Calculated properties

compound, space group, case, measured, theory, remark, result
β-Si3N4, P63/m, "(0001) surface, 4.4 Å film", -, DFT-PBE, -, ionization potential (IP) 5.84 eV
Li3SbS3, R-3, -, -, HSE06@PBE, -, calculated largest gap near EF 2.727 eV; calculated energy separation between the highest filled and lowest empty states 2.727 eV
NbWS₄, P6̄m2, "sulfur-site antimony (next to 3 Nb), 6.25% Sb substitution", -, PBE+D3(BJ), -, D(E) averaged from about 0.4 eV below to about 0.4 eV above EF 0.334 states/eV per atom
Mg2GeSiO6, R3, "Fe substituting for Ge, 1 in 4", -, DFT-PBE, -, net μ_spin per cell 1.999 Bohr magnetons; maximum local spin moment 1.745 Bohr magnetons
CdGeCl₆, R3, -, -, PBE+D3(BJ), -, lowest ω_opt(Γ) (< 0 if imaginary) 48.62 cm-1; mean electronic dielectric constant ε∞ 3.449; long-wavelength index of refraction (isotropic average) 1.857
Ga3AlPSb3, Cm, "Ge substituting for Ga (next to 2 P and 2 Sb), 8.33% Ge", -, DFT-PBE, -, "cell parameter a 14.11 Å; cell parameter along the b axis 4.323 Å; cell parameter along the c axis 7.381 Å; doped-site bond distance d_avg, averaged over the 4 nearest neighbours 2.666 Å; relative variation of the volume per atom 0.570 %"
indium triphosphide, R3̄m, "phosphorus-site arsenic, 4.17% As substitution", -, DFT-r2SCAN, doubtful, D(E) averaged from about 0.4 eV below to about 0.4 eV above EF 0.102 states/eV per atom
CaZrNb₂O₈, C2, "neutral missing niobium atom (site 1 of 2), supercell size: 24 atoms, reference: pure elements", -, vdW-DF, doubtful: it includes the strain energy of another functional's geometry, defect formation energy 15.52 eV
MgCd₂Zn₃O₆, P3m1, "zinc-site silver (site 2 of 3), 1 in every 9 substituted", -, DFT-PBE, "doubtful: the moment doesn't fit the electron count, so bands are partly filled on this k-mesh", net μ_spin per cell 0.517 Bohr magnetons; maximum local spin moment 0.152 Bohr magnetons
manganese dibromide, -, "manganese-site lithium in a sheet, 8.33% Li substitution", -, DFT-PBE, -, net μ_spin per cell 54 Bohr magnetons; maximum local spin moment 4.386 Bohr magnetons
Ca2N, R-3m, "(11-20) surface, 3.6 Å film", -, DFT-PBE, doubtful, D(E) averaged from about 0.2 eV below to about 0.2 eV above EF 0.359 states/eV per atom
Al2InGa5As8, Cm, -, -, MACE-MPA-0 (machine-learned potential), -, compression modulus 66 GPa
titanium(IV) oxide(B), -, -, -, DFT-PBE, -, minimum interatomic distance 1.771 Å
rhombohedral LaAlO3, R-3c, "neutral O vacancy, 40-atom cell, from the pure elements", -, SevenNet-0 (machine-learned potential), -, defect formation energy 7.14 eV
Si5Ge3, P-43m, "Ga substituting for Si (next to 3 Ge and 1 Si), 1 in 20", -, DFT-PBEsol, -, "cell parameter a 5.518 Å; doped-site bond distance d_avg, averaged over the 4 nearest neighbours 2.413 Å; relative variation of the volume per atom 0.385 %"
In₂Ga₃PAs₄(100) surface, I4̄m2, 8.2 Å slab, -, PET-OMat-S (machine-learned potential), -, γ_surf 0.52 J m-2
orthorhombic manganese monophosphide(001) surface, -, 11.7 Å slab, -, DFT-PBE, -, WF 4.92 eV
AlVC₂, P6₃mc, -, -, DFT-PBEsol, -, cell parameter a 3.288 Å; cell parameter along the c axis 9.826 Å
Pt₂CdZn, -, "(110)-oriented film, thickness of about 8 Å, with substitution of the outermost Cd by In", -, DFT-PBEsol, -, average nearest-neighbor distance ⟨dNN⟩ 2.656 Å; vertical distance between the top and bottom atoms 6.712 Å; nearest-neighbor distance between a substituted site and the rest of the film 2.848 Å
NbNiSi(101) surface, P4₂/mmc, 6.6 Å slab, -, DFT-PBE, -, γ_surf 1.61 J m-2
germanium carbide(112̄0) surface, R3̄m, 4.9 Å slab, -, HSEsol, -, calculated bandgap energy 0.00 eV
YSc2N3, Pmmm, "Mg substituting for Y, 1 in 4", -, DFT-PBEsol, -, "cell parameter a 3.227 Å; cell parameter along the b axis 4.579 Å; cell parameter along the c axis 9.703 Å; doped-site bond distance d_avg, averaged over the 6 nearest neighbours 2.296 Å; relative variation of the volume per atom -2.394 %"
MoSeTe, P3̄m1, "2D form, 1 monolayer", -, DFT (LDA), doubtful: it includes the strain energy of another functional's geometry, formation energy from the elements -0.44 eV/atom
WMoTe₄, P3̄m1, "tellurium-site phosphorus (site 2 of 4), 12.5% P substitution", -, rev-vdW-DF2, -, calculated energy separation between the highest filled and lowest empty states 0.000 eV
CaTiB₄C₄, P4/m, "neutral missing titanium atom, cell size N_atoms = 40", -, DFT-PBEsol, -, mean outward NN displacement Δr around the defect 0.031 Å; max. displacement of host atoms 0.271 Å
In₂GaAs₃, Imm2, -, -, DFT-PBEsol, -, calculated bandgap energy 0.00 eV
AlB2-type magnesium diboride, -, -, formation enthalpy -55.66 kJ/mol (calorimetry), PBE+D3(BJ), doubtful: it includes the strain energy of another functional's geometry, formation energy from the elements -0.17 eV/atom
Ge3Si3N8, Pm, "neutral Ge vacancy (site 1 of 3), 28-atom cell", -, DFT (LDA), -, net μ_spin per cell 3.936 Bohr magnetons; maximum local spin moment 0.747 Bohr magnetons
LaFeSi, P4/nmm, "iron-site zinc, 1 in every 8 substituted", -, DFT-PBE, -, D(E) averaged from about 0.4 eV below to about 0.4 eV above EF 0.761 states/eV per atom
Ge₂SiN₄, P2₁/m, -, -, PBEsol+D3(BJ), -, calculated largest gap near EF 2.584 eV; calculated energy separation between the highest filled and lowest empty states 2.584 eV
Ba₂Te₃(110) surface, I4₁md, 9.4 Å slab, -, DFT-PBE, -, ionization potential (IP) 4.39 eV
Si₂GeSn(112̄0) surface, R3m, "hydrogen-terminated film, 6.2 Å thick", -, DFT-PBE, -, electron affinity 3.36 eV